CoAl6Ge2 (#190)
functional: PBEsol
ΔHf: 0.0 eV/atom

ZnAl2O4 (zinc aluminate) (#111), cell parameters taken from CdAl2O4
functional: HSE06
calculated energy gap: 4.1 eV

HfZrO4 (I41/a), +0.5% biaxial strain in the (001) plane
functional: r2SCAN
average volume per atom: 11 A^3/atom

W6Co6C (Fd-3m)
functional: PBE
unit-cell edge length a: 10.88 angstrom
experiment: a = 10.897 Å

Fe4PtPdNi2 (#65), 2.5 GPa
functional: HSE06
calculated energy gap: 0.0 eV

Ba2IrO6 (Fm-3m)
functional: HSE06
remark: without LO-TO splitting
ω_max(Γ): 789 1/cm

MnFe14Si (#65), uniaxial [100] strain of +2.25%
functional: PBEsol
mean density of states in a window of roughly ±0.4 eV centred on EF: 1.024 states/eV per atom
spin polarisation in the vicinity of the Fermi level: 26.49 %
largest atomic spin magnetic moment: 2.268 μB
strain energy: 2.759 meV atom⁻¹
tension-positive uniaxial stress: 3.521 GPa

CaLa2SiO6 (#148)
functional: PBEsol
remark: without LO-TO splitting
ω_max(Γ): 720 1/cm

Pb3CdTe4 (#166)
functional: r2SCAN+rVV10
lowest Γ-point phonon frequency excluding acoustic modes (imaginary reported as negative): 39.24 1/cm

In5AlN4P2 (#146)
functional: HSE06
calculated energy gap: 0.0 eV

MgY3Ga2 (P4/mmm)
functional: vdW-DF2
ΔHf: -0.4 eV/atom

Ag3SeH (Pm-3m)
functional: PET-MAD-S 1.6 (machine-learned potential)
remark: without LO-TO splitting
ω_max(Γ): 500 1/cm